First-principles data

Compound  Symmetry  System  Functional  Remark  Result  experimental value
MgNiO2  R-3m  temperature: 300  r²SCAN+U  -  four-phonon scattering fraction for heat-carrying modes at 300 K from the Boltzmann transport equation with r2SCAN+U 6.0 %; phonon mean free path at 50% cumulative lattice thermal conductivity at 300 K (BTE, r2SCAN+U) 47.0 nm  -
monoclinic GeIrS  #14  -  r²SCAN+rVV10  -  net spin moment 0.00 Bohr magnetons per atom  -
rock-salt magnesium selenide  #225  -  r²SCAN with independent particles and HSE06's gap, at long wavelengths  -  static birefringence Δn (IPA) 0.000; n(0) (IPA) 2.43  refractive index = 2.44 (rock salt, at 589 nm)
2H-tantalum disulfide(0001)  #194  -  r²SCAN+rVV10  -  electron work function 6.00 eV  TaS2 (P63/mmc): work function = 5.6 eV
cubic LiTaCoIn  #216  -  r²SCAN+rVV10  -  bulk modulus B 156 GPa  -
rhombohedral NaSbSe$_2$  #166  -  r²SCAN, of the electrons alone, at long wavelengths  -  birefringence δ 1.100; n 3.261  -
chalcopyrite ZnSiSb$_2$  -  -  r²SCANh  -  calculated minimum direct energy gap 1.43 eV; calculated E$_{gap}$ with SO coupling 1.06 eV; density 5.12 g/cm^3; energy above the convex hull of competing phases 44 meV per atom  -
cubic YMnCo$_4$(210)  #216  -  DFT (r2SCAN)  -  surface formation energy 2.02 J/m²  -
tetragonal garnet calcium metagermanate  -  -  r²SCAN with independent particles and HSE06's gap, where absorption reaches 1 per μm  by direct transitions alone, 0.31 eV above the indirect gap  absorption onset (α = 1 μm⁻¹) 4.94 eV  -
triclinic Na$_2$Pt$_3$Sb$_2$O$_{12}$  #2  -  hybrid DFT (HSE06)  -  calculated minimum direct energy gap 2.12 eV  -
tetragonal Zr$_2$N  #136  spin-orbit: if heavy  DFT (r2SCAN)  -  lowest principal value of ρ$_e$-ph at 300 K from r2SCAN with any correction for spin-orbit interaction 15.54 uOhm cm; resistivity anisotropy ρ$_{max}$/ρ$_{min}$ (r2SCAN, with any spin-orbit correction) 2.82; phonon contribution to the electrical resistivity at 77 K (Ziman formula) 2.68 uOhm cm; r2SCAN phonon-limited temperature coefficient of resistivity α at 300 K with any correction for spin-orbit coupling 0.420 % per K; electron Drude lifetime τ$_D$ at T = 300 K from r2SCAN, with spin–orbit correction if any 11.3 fs; plasma frequency ω$_p$ (r²SCAN, with any spin-orbit correction) 3.98 eV  -
rhombohedral Cd2HfNbO6  R-3  -  hybrid DFT (HSE06)  -  calculated minimum direct energy gap 3.51 eV; density 6.24 g/cm^3  -
rhombohedral InTe (indium monotelluride)  #160  -  r²SCAN+rVV10 with independent particles and HSE06's gap, where absorption reaches 1 per μm  -  absorption onset (α = 1 μm⁻¹) 1.27 eV  -
tetragonal LiNiPdSb  #129  -  DFT-PBEsol  -  G 36 GPa; Young's modulus (Y) 99 GPa  -
InGeS  R-3m  -  r²SCAN+rVV10  -  density 4.81 g/cm^3; energy above the convex hull of competing phases 22 meV per atom; E$_{coh}$ 3.72 eV atom⁻¹  -
tetragonal ZnBe$_3$Se$_4$  #115  carriers: holes  a thermal average over PBEsol's bands (fitted to HSE06's, with spin-orbit coupling)  -  HSE06 hole conductivity mass m*$_{cond}$ 0.625 m₀  -
LiZnTiWO6  R3  -  r²SCAN+rVV10  -  density 6.52 g/cm^3; DOS(E$_F$) 0.292 per eV per atom  -
orthorhombic Pr$_2$ZnGe$_4$  #62  -  DFT-PBEsol  -  density 7.16 g/cm^3; DOS(E$_F$) 0.27 per eV per atom  -
rhombohedral InGaVO$_4$  #160  -  DFT (r2SCAN)  -  reflectance contrast between polarisations at 633 nm 39 points; avg. imaginary dielectric constant from band-to-band transitions (800–2500 nm) 4.2; mean absorption cross section per unit volume of a small sphere in water at wavelengths from 700 to 1350 nm 19.8 μm² per μm³; mean absorption cross section per unit volume of a small sphere in water at wavelengths from 400 to 700 nm 20.9 μm² per μm³  -
rhombohedral PtAu$_4$  #166  -  DFT (r2SCAN)  -  average volume per atom 17.0 Å^3/atom  -
Sr2Pt2Au  Immm  -  anisotropic Eliashberg theory in r²SCAN  -  anisotropic Migdal–Eliashberg critical temperature T$_c$ calculated with r²SCAN 0.0 K  -
cubic CsAgGe$_2$Cl$_6$  #205  -  DFT (r2SCAN)  -  ΔH$_f$ -1.16 eV atom⁻¹  -
tetragonal NaCuGa$_2$Te$_4$  #121  -  DFT (r2SCAN)  -  G 13 GPa; Young's modulus (Y) 36 GPa  -
B3 beryllium sulfide  -  -  DFT (r2SCAN)  -  phonon thermal conductivity κ$_{ph}$ in the direction where it is highest, from the Boltzmann equation with r2SCAN at 300 K 149.90 W/m-K  -
cubic VW(210)  #221  -  DFT (r2SCAN)  -  electron work function 4.23 eV  -
triclinic Mg$_5$ZnSn$_6$Sb$_{12}$  #1  -  DFT (r2SCAN)  -  ΔH$_f$ -0.20 eV atom⁻¹  -
orthorhombic TiTa$_5$W$_5$B$_2$  #38  -  DFT (r2SCAN)  -  bulk modulus B 261 GPa  -
orthorhombic CuAlSeS  #24  -  DFT (r2SCAN)  -  net spin moment 0.00 Bohr magnetons per atom  -
rhombohedral Bi$_2$CdSe$_4$  #166  -  Meep, on r²SCAN+D4 with the gap of HSE06  -  wire-grid polarizer extinction ratio at 365 nm 48.9 dB; pass-axis transmittance of the wire grid at 365 nm 58 %  -
rhombohedral Hg$_2$In$_3$  #166  -  DFT (r2SCAN)  -  ω$_p$,mid/ω$_p$,max (principal values) 0.98; solar absorptivity of a planar surface 16 %; T$_{vis}$ (daylight, 10 nm thick film) 18 %; quasi-static Q$_{LSPR}$ (−ε$_1$/ε$_2$) at 633 nm 1.22; optical reflectivity at a wavelength of 633 nm 76 %; reflectance contrast between polarisations at 633 nm 6 points  -
orthorhombic CsSb$_2$I$_7$  #42  -  hybrid DFT (HSE06)  -  calculated minimum direct energy gap 1.25 eV; calculated E$_{gap}$ with SO coupling 0.95 eV  -
monoclinic Sb$_4$O$_5$Cl$_2$  #14  -  r²SCAN+rVV10  -  density 4.98 g/cm^3; energy above the convex hull of competing phases -5 meV per atom; E$_{coh}$ 3.95 eV atom⁻¹  density = 5.01 g/cm³